1. rhombohedral LiSbTi2S6 [#146], uniaxial strain ε = -0.75% along [0001]: SevenNet-l3i5 (machine-learned potential) volume 20.0 Å³ per atom
2. tetragonal Re2MoO9 [#123], -1.2% biaxial strain parallel to (001): DFT-PBE volume 13.4 Å³ per atom
3. CsCl-type MgAu: LAK volume 18.2 Å³ per atom [experimental value: volume 17.48 Å³/atom (diffraction)]
4. monoclinic Hf5N5O2 [#12], -1.6% biaxial strain parallel to (001): DFT-PBE volume 11.5 Å³ per atom
5. trigonal InAl3N4 [#156]: CHGNet 0.3.0 (machine-learned potential) volume 11.9 Å³ per atom
6. cubic MgCdIn4O8 [#216]: SevenNet-0 (machine-learned potential) volume 13.9 Å³ per atom
7. orthorhombic MgZnSSe [#25]: DFT (LDA) volume 22.1 Å³ per atom
8. trigonal Cd3HgSe2Te2 [#156]: DFT-PBE volume 32.9 Å³ per atom
9. trigonal TiZrS4 [#164], +1.2% biaxial strain parallel to (0001): PBE+D3(BJ) volume 20.3 Å³ per atom
10. triclinic LaYN2 [#2]: DFT-PBE volume 16.7 Å³ per atom
11. EuIrAs [P213]: PBE+U volume 23.4 Å³ per atom
12. ZrNbC2 [R-3m], +0.75% uniaxial strain along [0001]: PET-MAD-S 1.6 (machine-learned potential) volume 12.1 Å³ per atom
13. rhombohedral Hg2AsBr [#160]: PET-OMat-S (machine-learned potential) volume 33.8 Å³ per atom
14. cubic Ge2ZrTiO6 [#225]: PET-MAD-S 1.6 (machine-learned potential) volume 12.7 Å³ per atom
15. rhombohedral In3GaO6 [#146]: PET-OMAD-S (machine-learned potential) volume 11.9 Å³ per atom
16. monoclinic ScSb3Se3Te3 [#8]: PBE+D3(BJ) volume 28.3 Å³ per atom
17. monoclinic In3V3N8 [#6], +2.4% biaxial strain parallel to (001): PET-OMAD-S (machine-learned potential) volume 14.7 Å³ per atom
18. tetragonal CdZnTe2 [#115], uniaxial strain ε = -1.6% along [001]: DFT-PBE volume 32.6 Å³ per atom
19. Sr2N [R-3m], -0.5% uniaxial strain along [0001]: PET-OMAD-S (machine-learned potential) volume 30.4 Å³ per atom
20. monoclinic Mg2Cd2CaZnSe6 [#8]: MACE-MPA-0+D3(BJ) (machine-learned potential) volume 27.8 Å³ per atom
21. FePtNi6 [Pmm2], +0.5% biaxial strain in the (001) plane: PET-OMat-S (machine-learned potential) volume 11.7 Å³ per atom
22. cubic Cu3VSe4 [#215]: DFT-r2SCAN volume 21.8 Å³ per atom
23. PdPtNi2O4 [C2/m], -1.2% biaxial strain in the (100) plane: MACE-MPA-0 (machine-learned potential) volume 11.0 Å³ per atom
24. HfTi4V2N7 [R3m]: GFN1-xTB (tight binding) volume 8.8 Å³ per atom
25. monoclinic HfPtSe2Te2 [#6], -3% biaxial strain parallel to (100): PBE+D3(BJ) volume 23.8 Å³ per atom
26. orthorhombic TiVN2 [#25], +1% biaxial strain parallel to (010): LAK volume 9.6 Å³ per atom
27. tetragonal LuYAl2O6 [#123], P = 3 GPa: LAK volume 9.9 Å³ per atom
28. cubic RuSi [#216]: DFT-PBE volume 18.8 Å³ per atom
29. orthorhombic AgGaSiO4 [#24], P = 3 GPa: DFT-PBEsol volume 11.9 Å³ per atom
30. rhombohedral InAlPAs [#160]: DFT-PBEsol volume 24.0 Å³ per atom
31. trigonal Sn2ZnS2Se [#156]: DFT-PBE volume 31.7 Å³ per atom
32. LaCrGe2 [Cmcm]: MACE-MPA-0 (machine-learned potential) volume 21.7 Å³ per atom